As measured, unstrained Cd0.5Zn0.5Se (alloy, F-43m) has a band gap of 2.1 eV (experimental value quoted from Adachi's 2009 compilation). According to DFT (PBE), rhombohedral ordered Cd₀.₅Zn₀.₅Se (R3m) (+2% biaxial strain parallel to (0001)) has a theoretical lowest direct band-gap energy E_dir of 0.838 eV.

At the HSE06@PBE level, tetragonal SrYGaO₄ (strontium yttrium gallium oxide) (I4mm) shows a theoretical lowest direct band-gap energy E_dir of 5.666 eV.

According to PBE0@PBE, SnZnO2 (P21/m) has a theoretical lowest direct band-gap energy E_dir of 2.804 eV.

At the revPBE+D3(BJ) level, rhombohedral PbMgSSe (R3m) shows a theoretical lowest direct band-gap energy E_dir of 1.240 eV.